We ran SevenNet-0 (machine-learned potential) on L12 TaAl3 and found that its mean atomic volume is 16.0 Å3/atom. Experimentally, TaAl3 (I4/mmm) has a volume of 15.75 Å³/atom (293 K, diffraction).
We ran HSE06@PBE on Ge3Si3N8 (C2) (-3% biaxial strain in the (001) plane) and found that its computed E_g is 4.60 eV.
We ran SevenNet-l3i5 (machine-learned potential) on Co4GeSi3 (P21) (+3.6% uniaxial strain along [010], other dimensions held) and found that its total energy per atom referenced to zero strain is 12.46 meV per atom and its uniaxial stress (tension positive) is 8.972 GPa.
We ran PBE0@PBE on SnWO5 (Cm) (at 10 GPa) and found that its computed min. direct gap is 4.562 eV.
When BaSrH4 (P4/mmm) is calculated with PBEsol, the mean atomic volume is 18.4 Å3/atom.
When Zn6WTeN8 (Pm) (-2.4% uniaxial strain along [001]) is calculated with PBEsol, the distance from N to its farthest first-shell neighbor is 2.046 Å and the mean strain normal to the load axis is 0.728 %.
When PtPdSi (P63/mmc) is calculated with PBEsol, the formation energy is -0.50 eV atom⁻¹.
When Fe7Co5Ni2 (P2/m) (+1% biaxial strain in the (001) plane) is calculated with PET-OMat-S (machine-learned potential), the total energy per atom referenced to zero strain is 1.354 meV per atom and the ⟨σ_∥⟩ (tension positive) is 1.978 GPa.
When K5Cl4I (R-3m) is calculated with PET-OMat-S (machine-learned potential), the G_VRH is 8.37 GPa, the aggregate Young's modulus Y (VRH) is 21.05 GPa, the second-order elastic constant C11 is 24.73 GPa, the second-order elastic constant C12 is 7.97 GPa, the second-order elastic constant C13 is 10.57 GPa and the second-order elastic constant C33 is 22.43 GPa.
When C15 TaV2 (Fd-3m) (+3.6% biaxial strain in the (001) plane, other dimensions held) is calculated with PBE, the average distance from each atom to its closest neighbor is 2.704 Å, the shortest Ta–neighbor distance in the first coordination shell is 2.977 Å and the distance from Ta to its farthest first-shell neighbor is 3.163 Å.
When Sn3GeO8 (Pmmm) is calculated with r2SCAN+rVV10, the electron band mass is 0.21 m₀.
When Fe2CoNi (P4/mmm) (-0.5% biaxial strain in the (001) plane) is calculated with PBE (remark: doubtful), the c-axis lattice parameter is 5.566 Å and the lattice strain perpendicular to the (001) planes is 0.769 %.
We ran r2SCAN on NaZn2BO3F2 (C2) (at 5 GPa) and found that its mean atomic volume is 10.6 Å3/atom.
When vacancy-ordered double perovskite Cs2SnCl6 (Fm-3m) (+1% biaxial strain in the (001) plane) is calculated with PBE, the lowest zone-center optical phonon frequency (negative if imaginary) is 35.39 cm⁻¹, the mean clamped-ion dielectric constant is 2.681 and the static refractive index n(0) averaged over directions is 1.637. In experiments on unstrained Cs2SnCl6 (Fm-3m), the refractive index is 1.672 (powder, at 589 nm, grain immersion in white light).
We ran PBEsol on PbSnCdS3 (I4mm) and found that its density of states N(E) averaged over approximately E_F ± 0.2 eV is 0.047 states/eV per atom.
We ran HSE06 on In3GaSbP3 (R3m) (-1% biaxial strain in the (0001) plane) and found that its computed min. direct gap is 0.847 eV.
When ZrMoCN (P3m1) (+3% uniaxial strain along [0001]) is calculated with r2SCAN, the mean strain normal to the load axis is -1.445 %.
We ran r2SCAN on VCoSi (F-43m) and found that its mean atomic volume is 13.0 Å3/atom. When VCoSi (Pnma) is measured, the volume is 12.23 Å³/atom (293 K, diffraction).
We ran GFN1-xTB (tight binding) on Ga2PAs (Cm) (+1.5% biaxial strain in the (001) plane) and found that its mean atomic volume is 23.6 Å3/atom.
We ran PBE on LiGaTe2 (R3m) (on the lattice of LiInTe2) (remark: doubtful) and found that its second-order elastic constant C44 is 7.50 GPa, its ν_H is 0.280, its polycrystalline longitudinal sound velocity is 2.329 km s⁻¹, its polycrystalline shear wave velocity is 1.287 km s⁻¹ and its Debye temperature from elastic constants is 132.0 K.
When BeSe (P63/mmc) is calculated with LDA, the computed min. direct gap is 2.342 eV. As measured, BeSe (zincblende, F-43m) has a smallest direct gap of 5.5 eV (direct gap at zone centre).
We ran PBE on AgIn2Ge2 (I41/amd) and found that its computed E_g is 0.00 eV.
When TaTiS2Se2 (C2/m) (-1.5% biaxial strain in the (100) plane) is calculated with PBE+D3(BJ), the mean atomic volume is 19.2 Å3/atom.
We ran PBE on ZrTi3O8 (P2/m) (+1.5% biaxial strain in the (100) plane) (remark: doubtful) and found that its electron band mass is 1.01 m₀.